{"formula": "In3AlN4", "sg": "P-43m, No. 215", "case": "Ge atom occupying an Al lattice site, 1-in-4 replacement", "xc": "r2SCAN+rVV10", "remark": "doubtful", "substitution energy E_sub [eV]": 2.81}
{"formula": "NiCuAl2", "sg": "P4/mmm", "xc": "DFT (LDA)", "DOS near EF (about ±0.2 eV) [states/eV per atom]": 0.221}
{"formula": "Al3In2P2As3", "sg": "R3m, No. 160", "xc": "PET-OMat-S (machine-learned potential)", "bulk modulus B [GPa]": 63}
{"formula": "zirconium tetrachloride (ZrCl4)", "sg": "P2/c, No. 13", "xc": "PET-MAD-S 1.6+D3(BJ) (machine-learned potential)", "volume [A^3/atom]": 27.4, "expt.": "volume = 27.82 Å³/atom (diffraction)"}
{"formula": "SnSi5", "sg": "Imm2, No. 44", "xc": "DFT (LDA)", "remark": "doubtful: the gap is so narrow that the bands may be inverted", "CBM effective mass [m0]": 0.26}
{"formula": "BaSeO4", "sg": "Pnma", "case": "(100) surface, 4.6 Å film", "xc": "LAK", "remark": "doubtful: it includes the strain energy of another functional's geometry", "E_surf [J m⁻²]": 0.51}
{"formula": "IrRuO4", "sg": "P-421m, No. 113", "case": "neutral vacant Ir site, relative to the pure elements, supercell of 24 atoms", "xc": "DFT-PBEsol", "formation energy [eV]": 2.68}
{"formula": "A15 AlMo3", "sg": "Pm-3n, No. 223", "case": "Ga atom occupying an Al lattice site, 1-in-8 replacement", "xc": "DFT-PBE", "DOS near EF (about ±0.4 eV) [states/eV per atom]": 0.456}
{"formula": "MoWSi2 (10-10)", "sg": "P-3m1, No. 164", "case": "8.1 Å slab", "xc": "DFT-PBEsol", "DOS near EF (about ±0.2 eV) [states/eV per atom]": 0.656}
{"formula": "TiHfPbSrO6", "sg": "Pmmm, No. 47", "xc": "DFT-PBE", "remark": "doubtful: it includes the strain energy of another functional's geometry", "mixing energy relative to Sr2HfTiO6 and Pb2HfTiO6 in the P4/mmm structure [meV per atom]": -1.186}
{"formula": "AlInSSe", "sg": "P3m1, No. 156", "xc": "PET-OMat-S+D3(BJ) (machine-learned potential)", "volume [A^3/atom]": 25.0}
{"formula": "GaInO3 (0001)", "sg": "R-3, No. 148", "case": "9.4 Å slab", "xc": "DFT (LDA)", "conduction band minimum below the vacuum level [eV]": 5.07}